ReAlPb (space group I4mm) | LDA (remark: without LO-TO splitting) | highest optical phonon frequency at Γ 323 cm^-1
AlGaSb2O8 (space group P2), biaxially strained by -1% in the (001) plane | r2SCAN | lattice constant a 4.457 Å | unit-cell parameter b 5.450 Å | c-axis lattice parameter 5.013 Å | density ρ 6.386 g/cm³ | mean distance to the closest neighbouring atom 1.924 Å | minimum distance from O to its nearest neighbors 1.900 Å
A15 V3Pt (space group Pm-3n), +0.8% biaxial strain in the (001) plane | HSE06 | DOS near EF (about ±0.2 eV) 0.933 states/eV per atom | energy relative to the unstrained structure 2.784 meV per atom | average in-plane normal stress (+ tensile, − compressive) 4.170 GPa
CaZr2TeO8 (space group Cmmm), biaxially strained by -3% in the (001) plane | HSE06 | calculated band gap 4.46 eV
Y2C electride (space group R-3m) | HSE12s | average volume per atom 23.1 Å³/atom; vs expt.: volume = 22.71 Å³/atom (diffraction)
Sr2GaNbO6 (space group I4/m) | PET-OMAD-S (machine-learned potential) (remark: doubtful: the cell is unstable against strain in DFT) | elastic stiffness coefficient c44 47.08 GPa | νH 0.323 | aggregate compressional wave velocity VP 6.521 km/s | polycrystalline transverse sound velocity 3.336 km/s | Debye temperature ΘD from the average sound velocity 483.7 K
GaAl5P5As (space group Cm), +1% biaxial strain in the (001) plane | r2SCAN | average volume per atom 21.2 Å³/atom
Mg3ZnO4 (space group P4/nmm), (001) biaxial strain, ε∥ = -2.25%, ε⊥ = 0 | rigid-ion Morse (force field) | energy relative to the unstrained structure 13.42 meV per atom | average in-plane normal stress (+ tensile, − compressive) -10.93 GPa
Cs4BeSb2 (space group R-3m) | PBEsol | elastic stiffness coefficient c13 5.29 GPa | elastic stiffness coefficient c33 29.12 GPa | elastic stiffness coefficient c44 3.55 GPa | νH 0.318 | aggregate compressional wave velocity VP 2.175 km/s | polycrystalline transverse sound velocity 1.124 km/s
body-centered tetragonal ZnO | PBEsol | calculated band gap 0.70 eV; vs expt.: ZnO (P63mc): band gap = 3.4 eV (0 K)
PbCdSe2 (space group P3m1) | HISS | calculated Eg^dir 2.015 eV
Pt3Cu (space group Cmmm) | HSE06 (remark: doubtful) | mean magnitude of the group velocity on the Fermi surface 6.438 10⁵ m/s
CdZn4S3Te2 (space group R3m), biaxially strained by -0.75% in the (11-20) plane | HSE06 | lowest zone-center optical phonon frequency (negative if imaginary) 28.81 cm^-1
Cd2SnGeAs4 (space group I-4) | rSCAN | mixing energy relative to CdSnAs2 and CdGeAs2 in the I-42d structure 3.400 meV per atom
Sb2Se2Te (space group R3m), +2.4% axial strain in the [1-100] direction | SevenNet-l3i5+D3(BJ) (machine-learned potential) | lowest zone-center optical phonon frequency (negative if imaginary) 38.68 cm^-1
Ti6PdSn (space group Pm-3) | PET-OMAD-S (machine-learned potential) | aggregate compressional wave velocity VP 5.495 km/s | polycrystalline transverse sound velocity 2.909 km/s | Debye temperature ΘD from the average sound velocity 381.5 K
CaZrO3 (space group R3c) | LDA | me* 2.10 m0
MoO3 (space group P63), biaxially strained by -2.4% in the (10-10) plane | r2SCAN (remark: without LO-TO splitting) | highest optical phonon frequency at Γ 993 cm^-1; vs expt.: unstrained MoO3 (α, orthorhombic, Pnma): highest zone-centre phonon = 995 cm⁻¹ (powder, Raman-active modes only, Raman scattering)
HfAuPtZn (space group F-43m) | r2SCAN+SOC | average volume per atom 16.8 Å³/atom
BaAg2Sn2 (space group I4/mmm), biaxially strained by +0.75% in the (100) plane | HSE06 | calculated band gap 0.00 eV
chalcopyrite CdSnAs2, +1% axial strain in the [110] direction | r2SCAN+D3(BJ) | average volume per atom 28.0 Å³/atom
CoBr3 (space group C2/m) | GW (G₀W₀@HSE06) | calculated Eg^dir 3.690 eV
Pb7S2Se3Te2 (space group R3m) | r2SCAN | me* 0.49 m0
In4GaP4Sb (space group Imm2) | HSE06 | average volume per atom 26.2 Å³/atom
CaHgBr2 (space group R-3m) | HSE06 (remark: without LO-TO splitting) | highest optical phonon frequency at Γ 234 cm^-1
GaAlB2N4 (space group Amm2), (001) biaxial strain, ε∥ = +1.6%, ε⊥ = 0 | HSE06+BSE | refractive index n at 589 nm with electron-hole interaction 2.305
SrCa2NSb (space group P4/mmm) | r2SCAN | me* 0.20 m0
HfRuIrAl (space group F-43m), ε = +2% along [111], all other strain components zero | PBEsol (remark: without LO-TO splitting) | highest optical phonon frequency at Γ 279 cm^-1
Cu2InAlSeS3 (space group P1) | PBEsol | heat of formation -0.63 eV per atom
CsCaSbBr6 (space group P312) | PET-OMAD-S (machine-learned potential) | heat of formation -1.50 eV per atom
Mg2Y2AgAu3 (space group I4mm) | HSE12s | calculated band gap 0.00 eV
ScTiCu4In2 (space group P4/mmm) | HSEsol | calculated band gap 0.00 eV